{"formula": "Ti6BSi2", "sg": "P-62m", "case": "+0.8% (0001) biaxial strain", "xc": "DFT (PBE)", "mean density of states in a window of roughly ±0.2 eV centred on EF [states/eV per atom]": 0.652, "elastic strain energy [meV per atom]": 1.616, "average in-plane stress (tensile positive) [GPa]": 2.276}
{"formula": "ReMoSe4", "sg": "P-6m2", "xc": "rev-vdW-DF2", "mean density of states in a window of roughly ±0.2 eV centred on EF [states/eV per atom]": 0.592, "DOS spin polarization near EF [%]": 9.58, "largest local spin magnetic moment μ_spin [Bohr magnetons]": 0.282}
{"formula": "CoPtSi", "sg": "Pm", "xc": "MACE-MPA-0 (machine-learned potential)", "remark": "without LO-TO splitting", "highest phonon wavenumber at q = 0 (without LO–TO splitting) [cm⁻¹]": 403}
{"formula": "zinc-blende CdTe", "case": "uniaxial strain ε = +1.6% along [001]", "measured": "unstrained CdTe (F-43m): band gap = 1.5 eV (bulk)", "xc": "hybrid DFT (HSE06)", "calculated minimum direct energy gap [eV]": 1.422}
{"formula": "AlB4N5", "sg": "R3m", "xc": "WC", "calculated minimum direct energy gap [eV]": 3.779}
{"formula": "SnHfCa2O6", "sg": "I4/m", "xc": "DFT (PBE)", "CBM effective mass [m_0]": 0.40}
{"formula": "HfPtS4", "sg": "P2/m", "case": "-4.5% uniaxial strain along [001], other dimensions held", "xc": "PBE+D3(BJ)", "hole effective mass mh* harmonically averaged over directions [m_0]": 0.500, "elastic strain energy [meV per atom]": 14.51, "uniaxial stress (tension positive) [GPa]": -5.326}
{"formula": "NiMnZnO4", "sg": "Imma", "xc": "PET-OMat-S (machine-learned potential)", "bulk elastic modulus [GPa]": 155}
{"formula": "Sn2GeSiO8", "sg": "Cmm2", "case": "+2% (001) biaxial strain", "xc": "GW (G0W0 from PBE)", "calculated minimum direct energy gap [eV]": 2.510}
{"formula": "Cu2S", "sg": "Pn-3m", "measured": "Cu2S (γ): smallest direct gap = 1.7 eV (film, 300 K, transmission and reflection)", "xc": "DFT (r2SCAN)", "calculated minimum direct energy gap [eV]": 1.657}
{"formula": "Ti2ScYO6", "sg": "P21/c", "xc": "MACE-MPA-0 (machine-learned potential)", "G_VRH [GPa]": 54.98, "Young's modulus (Voigt–Reuss–Hill average) [GPa]": 145.5, "Poisson's ratio (Hill)": 0.323, "polycrystalline longitudinal sound velocity [km s⁻¹]": 6.838, "transverse sound velocity vt of the polycrystalline aggregate [km s⁻¹]": 3.498, "Debye temperature from elastic wave velocities [K]": 509.2}
{"formula": "Hg4SeTe3", "sg": "P-43m", "xc": "PBE+D3", "formation enthalpy [eV/atom]": -0.19}
{"formula": "ZrHf3N2", "sg": "Cc", "xc": "DFT (LDA)", "remark": "doubtful: it includes the strain energy of another functional's geometry", "formation enthalpy [eV/atom]": -1.48}
{"formula": "Ga2Rh5As", "sg": "Pbam", "case": "+1.5% (100) biaxial strain", "xc": "DFT (PBEsol)", "longest Ga–neighbour distance in the first coordination sphere [angstrom]": 2.895, "ε⊥ (normal to the (100) plane) [%]": -1.746}
{"formula": "Ti4C3N", "sg": "R-3m", "case": "(0001) plane strained biaxially by +2.4%, remaining dimensions unchanged", "xc": "CHGNet 0.3.0 (machine-learned potential)", "elastic strain energy [meV per atom]": 20.09, "average in-plane stress (tensile positive) [GPa]": 12.33}
{"formula": "SnAgLi2", "sg": "Fm-3m", "xc": "DFT (PBE)", "bulk elastic modulus [GPa]": 42}
{"formula": "rock-salt RbBr", "case": "-1.5% (110) biaxial strain", "measured": "unstrained RbBr (rocksalt, Fm-3m): band gap = 7.4 eV", "xc": "PBE0@PBE", "calculated minimum direct energy gap [eV]": 6.091}
{"formula": "delafossite-type TaCuN2", "xc": "TPSS", "remark": "doubtful: it includes the strain energy of another functional's geometry", "formation enthalpy [eV/atom]": -0.47}
{"formula": "Rb2ClBr", "sg": "P4/mmm", "case": "-1.5% (001) biaxial strain", "xc": "DFT (PBEsol)", "mean high-frequency relative permittivity": 2.790, "orientationally averaged refractive index in the long-wavelength limit": 1.670, "Δn (ne − no)": 0.000}
{"formula": "RbCsGeF6", "sg": "P3m1", "xc": "DFT (PBE)", "remark": "doubtful", "c-axis length [angstrom]": 5.272}
{"formula": "MoCr2ZrN4", "sg": "P3m1", "xc": "DFT (r2SCAN)", "remark": "not the ground state", "formation enthalpy [eV/atom]": -0.80}
{"formula": "fluorite-type CuAl2", "case": "pressurized to 5 GPa", "measured": "CuAl2 (I4/mcm) at ambient pressure: volume = 14.96 Å³/atom (diffraction)", "xc": "PET-OMat-S (machine-learned potential)", "atomic volume [Å3/atom]": 15.3}
{"formula": "2H-MnBaO3", "sg": "P63/mmc", "case": "ferromagnetic order", "measured": "MnBaO3 (P63/mmc): ordered moment = 1.31 μB (for Mn, 1.7 K, neutron powder diffraction)", "xc": "DFT (r2SCAN)", "largest local spin magnetic moment μ_spin [Bohr magnetons]": 2.802}
{"formula": "rutile MgF2", "sg": "P42/mnm", "case": "+0.5% (001) biaxial strain", "measured": "unstrained MgF2 (P42/mnm): volume = 10.87 Å³/atom (diffraction)", "xc": "PBE+D3(BJ)", "atomic volume [Å3/atom]": 11.2}